Calculated properties

When MnCdPI in P3m1 is calculated with PET-OMat-S (machine-learned potential), the formation energy from the elements is -0.08 eV/atom.

When KAgO in I4/mmm is calculated with DFT (PBEsol), the volume per atom is 21.6 Å3/atom. Experimentally, it has a volume of 22.40 Å³/atom (diffraction).

We ran rev-vdW-DF2 on NbMoSe2S2 in P3m1 (-1% uniaxial strain along [1-100]) and found that its mean density of states in a window of roughly ±0.2 eV centred on E_F is 0.473 states/eV per atom.

When hexagonal tantalum diboride is calculated with MACE-MPA-0 (machine-learned potential), the volume per atom is 9.2 Å3/atom. In the lab, it shows a volume of 8.81 Å³/atom (diffraction).

When MgCoTi2O6 in R3 (+3.6% uniaxial strain along [1-100], other dimensions held) is calculated with RPBE, the highest spin moment of any atom is 2.599 μB.

When SnCSi6 in P-42m (+2.25% uniaxial strain along [001]) is calculated with SevenNet-l3i5 (machine-learned potential), the elastic strain energy is 1.963 meV/atom and the uniaxial normal stress (compression negative) is 1.505 GPa.

When NaNbS2 in P63/mmc is calculated with DFT (PBEsol), the lowest zone-center optical phonon frequency (negative if imaginary) is 52.93 cm^-1.

When SrTiPt2Ga2 in Imm2 is calculated with PET-OMAD-S (machine-learned potential), the B_0 is 95 GPa.